Calculated properties

| formula | symmetry | case | method | remark | result | experimental value |
|---|---|---|---|---|---|---|
| hexagonal ZnTe | P6₄22 | - | r²SCAN | - | cell volume per atom 25.9 Å³ per atom | ZnTe (F-43m): volume 28.08 Å³/atom (diffraction) |
| MgCdSn4O6 | Cm | neutral O vacancy (next to 1 Cd, 1 Mg and 2 Sn), 36-atom cell, from the pure elements | LDA | doubtful: it includes the strain energy of another functional's geometry | ΔEf 4.59 eV | - |